Benchmark for CoSb2O6 (P-31m)

### Lattice constant c
| source | value | notes |
|---|---|---|
| expt. | 4.552 Å | powder XRD |
| DFT (PBEsol) | 4.407 Å | calculated |

### Lattice constant a
| source | value | notes |
|---|---|---|
| expt. | 5.132 Å | powder XRD |
| DFT (PBEsol) | 5.198 Å | calculated |